DFT results

[PET-OMat-S (machine-learned potential)] InGaAl₂O₆ in Cm, +1.5% equibiaxial strain in (010): volume = 11.4 Å³ per atom
[DFT-PBE] CuIn₂Al₃O₈ in Cm, (001) plane strained biaxially by +1.6%, remaining dimensions unchanged: density of states within about 0.4 eV of the Fermi level = 0.113 states/eV per atom, spin polarisation near the Fermi level = -24.79 %, largest spin moment on one atom = 0.104 μB, energy relative to the unstrained cell = 5.942 meV/atom, mean in-plane stress, positive in tension = 5.418 GPa
[HSE06@PBE] Pb2WO5 in Pnma: computed band gap = 3.04 eV; vs experiment: Pb2WO5 (C2/m): optical gap = 3.9 eV (at an unstated temperature, by ultraviolet and visible reflectance, on a powder)
[DFT-PBEsol] ScInGa2O6 in P3m1, -0.5% biaxial strain in the (0001) plane: lattice constant a = 3.298 Å, lattice constant c = 12.20 Å, density = 5.709 g/cm³, mean distance to the nearest neighbour = 2.011 Å, shortest distance from Sc to its first shell of neighbours = 1.904 Å, longest distance from Sc to its first shell of neighbours = 2.133 Å
[DFT-PBE] ordered Cd₀.₅Zn₀.₅O in P4̄m2, uniaxial strain ε = -0.75% along [100]: lattice constant c = 4.993 Å, density = 6.025 g/cm³, mean distance to the nearest neighbour = 2.064 Å, shortest distance from Cd to its first shell of neighbours = 2.216 Å, longest distance from Cd to its first shell of neighbours = 2.216 Å, mean transverse strain = 0.280 %
[DFT-PBE] WMoN2 in P-3m1, +2% biaxial strain in the (0001) plane: lattice constant a = 2.916 Å, lattice constant c = 5.677 Å, density = 12.23 g/cm³, mean distance to the nearest neighbour = 2.198 Å, shortest distance from Mo to its first shell of neighbours = 2.211 Å, longest distance from Mo to its first shell of neighbours = 2.211 Å
[DFT-r2SCAN] Ca₃H₂I₄ in I4/mmm, at p = 1.5 GPa: change in volume = -8.137 %
[SevenNet-0 (machine-learned potential)] Y₂Re₄SiGeC₂ in Amm2, +1.6% equibiaxial strain in (001): energy relative to the unstrained cell = 4.788 meV/atom, mean in-plane stress, positive in tension = 3.005 GPa
[DFT-PBEsol] zirconium silicon selenide (ZrSiSe) in P4/nmm: shear modulus (Hill average) = 80.56 GPa, Young's modulus (Hill average) = 196.7 GPa, elastic constant C11 = 235.1 GPa, elastic constant C12 = 73.78 GPa, elastic constant C13 = 80.74 GPa, elastic constant C33 = 143.6 GPa
[PET-OMat-S (machine-learned potential)] ordered Zr₀.₂₅Ti₀.₇₅O₂ in Immm, +1% equibiaxial strain in (001): energy relative to the unstrained cell = 3.904 meV/atom, mean in-plane stress, positive in tension = 5.426 GPa
[PBEsol+D3] Zn2SeTe in P3m1: lowest optical phonon at the zone centre (negative if imaginary) = 41.30 cm⁻¹
[PET-OMat-S (machine-learned potential)] lead zirconium oxide (PbZrO₃) in Cmcm, uniaxial strain ε = +2.4% along [100]: volume = 14.6 Å³ per atom; vs experiment: unstrained PbZrO3 (Pbam): volume = 14.25 Å³/atom (300 K, diffraction)
[WC] TaNbW₂S₄Se₄ in P6̄m2, (0001) plane strained biaxially by +1.6%, remaining dimensions unchanged: density of states within about 0.4 eV of the Fermi level = 0.401 states/eV per atom
[PET-OMat-S (machine-learned potential)] TiNbCP in R3m: bulk modulus = 192 GPa
[DFT-PBEsol] ordered Ge₀.₈₇₅Sn₀.₁₂₅ in P3m1: formation energy = 0.04 eV per atom
[rev-vdW-DF2] Ti₂TaMoSe₈ in Pmm2, -2.4% equibiaxial strain in (010): longest distance from Se to its first shell of neighbours = 2.584 Å, strain normal to the (010) plane = 1.486 %